With HSE06, we obtain for YH2BO4 (space group Fdd2) a calculated band gap of 6.8 eV. With HSEsol, we obtain for chalcopyrite CuBS2 a magnetic moment of 0.0 μB per atom. Calculations on FeOCl·H2O (space group P21) with PBE yield a density of 2.11 g/cm³, an energy above competing phases of 17 meV/atom and a cohesive energy of 3.89 eV/atom. Calculations on C3HS5Cl (space group P1) with r2SCAN yield a calculated least direct gap of 1.27 eV. Calculations on ScHCl2 (space group P6_3/mmc) with r2SCAN yield a formation energy of -1.8 eV per atom. With r2SCAN+U, we obtain for WAc2LuO6 (space group P2_1/c) a largest atomic moment of 1.49 μB, a magnetisation of 0.00 T and a lead of parallel spins over the best other order of -6.4 meV per magnetic atom. With r2SCAN, we obtain for tetragonal strontium carbide (space group I4/mmm) a volume of 19 Å³ per atom. As measured, it has a volume of 19.09 Å³/atom (diffraction). Calculations on BaHgCdBi2 (space group Pnma) with r2SCAN yield a density of 8.58 g/cm³, an energy above competing phases of 34 meV/atom, a cohesive energy of 2.12 eV/atom and a states at Fermi level of 0.025 per eV per atom. Calculations on Ca2CO3F2 (space group Ama2) with PBE yield a density of 2.80 g/cm³, an energy above competing phases of 47 meV/atom and a cohesive energy of 5.77 eV/atom. Experimentally, Ca2CO3F2 (brenkite, Pbcn) has a density of 3.1 g/cm³ (specific gravity). With PBE, we obtain for copper manganese arsenide (space group Pnma) a formation energy of 0.0 eV per atom. Calculations on YRbO2 (space group R-3m) with DD-r2SCANH with spin-orbit coupling yield a calculated band gap of 6.5 eV. Calculations on boron monosulfide (space group R-3m) with PBE yield a formation energy of -0.4 eV per atom. Calculations on Bi2SnYb2Li5 (space group I4mm) with r2SCAN+rVV10 yield a formation energy of -0.7 eV per atom. With r2SCAN, we obtain for CrMnNaI6 (space group R3) a magnetic moment of 0.9 μB per atom. With r2SCAN+rVV10, we obtain for Pd2LaLi2 (space group I4/mmm) a volume of 19 Å³ per atom. With r2SCANh, we obtain for Tl2AlCrF6 (space group I4/mmm) a formation energy of -2.7 eV per atom. With r2SCAN+rVV10, we obtain for ZnLaNS (space group P6_3mc) a calculated band gap of 2.1 eV. Calculations on Sr3Co2O5Cl2 (space group I4/mmm) with r2SCAN yield a volume of 15 Å³ per atom. When Sr3Co2O5Cl2 (I4/mmm) is measured, the volume is 15.33 Å³/atom (diffraction). Calculations on MoZn2PN5 (space group Cc) with r2SCAN yield a formation energy of -0.4 eV per atom. Calculations on HfAgRbTe3 (space group Cmcm) with r2SCAN+rVV10 yield a magnetic moment of 0.0 μB per atom. Calculations on CdMnO3 (space group Pnma) with r2SCAN+U (remark: the magnetic order is undecided) yield a largest atomic moment of 2.71 μB, a magnetisation of 0.68 T and a lead of parallel spins over the best other order of 1 meV per magnetic atom. Calculations on GaHg3Ti5 (space group P6_3/mcm) with PBE yield a magnetic moment of 0.1 μB per atom. Calculations on Li5RbO3 (space group Pm) with a learned potential, on a structure that the potential relaxed and DFT didn't yield a volume by a learned potential, on a structure that it relaxed and DFT didn't of 11.85 Å³ per atom, a formation energy by a learned potential, on a structure that it relaxed and DFT didn't of -1.789 eV per atom and an energy above rivals by a learned potential, on a structure that it relaxed and DFT didn't of 139 meV per atom. With HSE06, we obtain for AlBeBO4 (space group Pc) a formation energy of -2.8 eV per atom.